## Cd$_6$S$_2$SeTe$_3$ (Cm, #8)
Stillinger-Weber (force field) results
remark: without LO-TO splitting
top zone-centre optical mode: 354 1/cm

## BrHg$_2$P (R3m, #160), -1.5% biaxial strain in the (0001) plane
PBE+D3(BJ) results
cell length a: 4.264 angstrom
lattice constant c: 22.19 angstrom
crystallographic density D$_x$: 7.299 g/cm^3
mean distance to the closest neighbouring atom: 2.565 angstrom
smallest first-neighbour distance of phosphorus: 2.440 angstrom
maximum first-shell P–neighbour separation r$_{max}$: 2.472 angstrom

## SrAl$_4$O$_7$ (strontium dialuminate) (C2/c, #15), -3.6% uniaxial strain along [100], other dimensions held
HSE06@PBE results
calculated VBM–CBM gap: 5.7 eV
observed: SrAl4O7 (C2/c): optical gap 5.11 eV (powder, doped with 15% Dy3+, combustion synthesis, UV absorption)

## PtSi (platinum monosilicide) (P6$_3$mc, #186)
SCAN results
remark: doubtful: it includes the strain energy of another functional's geometry
E$_{form}$: -0.5 eV per atom
observed: PtSi (Pnma): formation enthalpy -120 kJ/mol (298.15 K)

## MnBi (manganese bismuthide) (P6$_3$/mmc, #194)
revTPSS results
net magnetic moment μ: 1.7 Bohr magnetons per atom
observed: net moment 2.05 μB/atom (at 5 K, by magnetometry, on a single crystal)

## AlCu$_2$Ti (P4/mmm, #123)
LDA results
near-Fermi-level density of states (DOS, window half-width ≈ 0.2 eV): 0.830 states/eV per atom
average v$_F$: 3.380 10⁵ m/s

## Al$_7$BaGeSr (P4mm, #99), +3% biaxial strain in the (001) plane
PBE results
(001) out-of-plane strain: -2.164 %

## ilmenite-type magnesium metastannate
PBEsol results
remark: doubtful: it includes the strain energy of another functional's geometry
E$_{form}$: -1.9 eV per atom

## Al$_2$InO$_6$Sc (R3, #146), -1% biaxial strain in the (10-10) plane
SevenNet-0 (machine-learned potential) results
cell volume per atom: 10 Å^3/atom

## wurtzite CuI (P63mc)
HSE06 results
calculated VBM–CBM gap: 2.1 eV
observed: CuI (F-43m): band gap 3.0 eV

## STe$_2$V$_2$ (P-6m2, #187), spins ferromagnetic
HSE06 results
max. atomic spin moment m$_s$: 1.340 μB

## cubic aluminium nitride (F-43m, #216)
PET-OMat-S (machine-learned potential) results
arithmetic mean of the Voigt and Reuss shear moduli: 125.4 GPa
VRH Young's modulus: 308.4 GPa
C11: 289.5 GPa
C12: 140.4 GPa
C44: 177.6 GPa
Voigt-Reuss-Hill Poisson ratio ν$_{VRH}$: 0.230
observed: AlN (P63mc): shear modulus 131 GPa; AlN (hexagonal, P63mc): Poisson's ratio 0.25 (ceramic); AlN (phase not stated): Young's modulus 310 GPa (ceramic, liquid-phase sintered)

## GdB$_6$ (gadolinium hexaboride) (Pm-3m, #221)
PBEsol results
cell length a: 4.089 angstrom
crystallographic density D$_x$: 5.394 g/cm^3
mean distance to the closest neighbouring atom: 1.823 angstrom
observed: a = 4.13 Å (CaB6 type (D21)), density 5.31 g/cm³ (cubic, 298 K)

## Ga2Al2B3As7 (I-4m2), -1.2% uniaxial strain along [100]
PBEsol results
hole eff. mass (directional harmonic avg.): 0.194 m₀
E$_{strain}$: 1.351 meV per atom
uniaxial stress (tension positive): -1.936 GPa

## MoSeTe, sheet
PBEsol results
electron effective mass: 0.61 m₀

## Co$_3$PdSi$_4$ (R3, #146)
PBEsol results
E$_{form}$: -0.6 eV per atom

## Ca4BiNbS8 (C2/m)
HSE06 results
calculated VBM–CBM gap: 0.3 eV

## ordered Mg$_{0.375}$Zn$_{0.625}$O (Pm, #6), +2% uniaxial strain along [001], other dimensions held
rigid-ion Morse (force field) results
E$_{strain}$: 2.721 meV per atom
uniaxial stress (tension positive): 3.661 GPa

## Ag$_3$Co$_3$Fe$_2$ (P4mm, #99), -0.75% uniaxial strain along [001]
PBEsol results
cell length a: 3.835 angstrom
lattice constant c: 7.157 angstrom
crystallographic density D$_x$: 9.656 g/cm^3
mean distance to the closest neighbouring atom: 2.506 angstrom
smallest first-neighbour distance of cobalt: 2.386 angstrom
maximum first-shell Co–neighbour separation r$_{max}$: 2.720 angstrom

## LiCl (P63mc), +1.6% uniaxial strain along [0001]
PBEsol results
calculated VBM–CBM gap: 5.8 eV
observed: unstrained LiCl (NaCl structure, Fm-3m): band gap 9.4 eV

## LuAgTa4O12 (P-1)
vdW-DF-C09 results
calculated VBM–CBM gap: 2.4 eV

## SeTeV, 2D sheet, +3% uniaxial strain along a shortest lattice vector
r²SCAN+rVV10 results
remark: doubtful
hole eff. mass (directional harmonic avg.): 0.862 m₀

## CrPCl, sheet, +2% uniaxial strain in its plane, at right angles to a shortest lattice vector
WC results
remark: doubtful
IP: 6.2 eV

## PbWSe4 (I41/a)
PET-OMAD-S (machine-learned potential) results
remark: without LO-TO splitting
top zone-centre optical mode: 299 1/cm

## GeMg$_2$O$_6$Ti (R3, #146)
MACE-MPA-0 (machine-learned potential) results
lowest zone-center optical phonon frequency (negative if imaginary): 195.7 1/cm

## ordered InP$_{0.6}$Sb$_{0.4}$ (I-4m2, #119)
r2SCAN results
compression modulus: 56 GPa

## B20 osmium monosilicide
PBEsol results
cell volume per atom: 13 Å^3/atom
observed: volume 13.22 Å³/atom (diffraction)

## Sr$_2$NCl (strontium nitride chloride) (R-3m, #166), +2% biaxial strain in the (0001) plane
PBEsol results
cell length a: 3.930 angstrom
lattice constant c: 20.69 angstrom
crystallographic density D$_x$: 4.045 g/cm^3
mean distance to the closest neighbouring atom: 2.747 angstrom
smallest first-neighbour distance of chlorine: 3.109 angstrom
maximum first-shell Cl–neighbour separation r$_{max}$: 3.109 angstrom
observed: unstrained Sr2NCl (R-3m): a = 3.889, c = 20.898 Å (diffraction)

## Ag$_2$GaTb (Fm-3m, #225), -1.6% uniaxial strain along [001]
PET-OMat-S (machine-learned potential) results
cell volume per atom: 20 Å^3/atom

## Fe$_2$Pt (R32, #155)
PBEsol results
crystallographic density D$_x$: 13.10 g/cm^3
mean distance to the closest neighbouring atom: 2.623 angstrom
cell length a: 4.574 angstrom
average nearest-neighbor distance at the 12-coordinate Fe site: 2.636 angstrom

## GaAl2Sb3 (Imm2)
PBE results
cell length a: 4.408 angstrom
length of lattice vector b: 13.21 angstrom
lattice constant c: 6.219 angstrom
crystallographic density D$_x$: 4.484 g/cm^3
mean distance to the closest neighbouring atom: 2.694 angstrom
smallest first-neighbour distance of gallium: 2.692 angstrom

## α-Sn (Fd-3m), +1.6% uniaxial strain along [001], other dimensions held
PW91 results
near-Fermi-level density of states (DOS, window half-width ≈ 0.2 eV): 0.072 states/eV per atom